| formula | symmetry | case | theory | calculated lowest direct bandgap [eV] | observed |
|---|---|---|---|---|---|
| orthorhombic CaZnHgF₆ | Imm2, orthorhombic | - | hybrid DFT (HSE06) | 4.753 | - |
| r-BN | R3m | +3% uniaxial strain along [11-20], other dimensions held | DFT (LDA) | 4.474 | BN (hexagonal layered, P63/mmc): smallest direct gap = 6.36 eV (film, 300 K, photocurrent excitation spectroscopy) |
| tetragonal Bi₂O₂ClI | P4mm, tetragonal | - | HSE12s | 2.842 | - |
| monoclinic Ca₂PbBr₆ | C2/m, monoclinic | - | evGW0@PBEsol | 5.096 | - |
| monoclinic SnTiO₃ | P2₁/m, monoclinic | at the lattice parameters of PbTiO₃ | CAM-B3LYP | 6.240 | - |
| trigonal SrMg₂N₂ | P3̄m1, trigonal | - | DFT (PBEsol) | 1.833 | - |
| rhombohedral SnZrCl₆ | R3̄, rhombohedral | +0.8% strain applied along the [0001] axis | DFT (PBEsol) | 2.241 | - |
| tetragonal Be₂SnGeP₄ | I4̄, tetragonal | -0.5% equibiaxial strain in (001) | LAK | 1.803 | - |
| NiAs-type MgTe | P6₃/mmc, hexagonal | +0.5% equibiaxial strain in (0001) | TASK | 4.117 | unstrained MgTe (zincblende, F-43m): band gap = 3.4 eV (direct, low temperature) |
| monoclinic Cu₂Tl₂Se₃S | C2, monoclinic | P = 4 GPa | hybrid DFT (HSE06) | 0.154 | - |
| rhombohedral perovskite KNbO₃ | - | - | r2SCAN0 | 5.766 | - |
| monoclinic BaNbSbO₆ | Cm, monoclinic | - | MS1 | 3.490 | - |
| monoclinic RbK₂TlCl₄ | P2/m, monoclinic | - | WC | 4.055 | - |
| rhombohedral Sc₂InGaN₄ | R3m, rhombohedral | - | DFT (LDA) | 1.300 | - |
| triclinic H₃F₂ | P1, triclinic | P = 6 GPa | DD-r2SCANH | 14.85 | - |
| HgO | P3221 | +2.4% uniaxial strain along [0001] | rMS-RPBEl | 1.848 | - |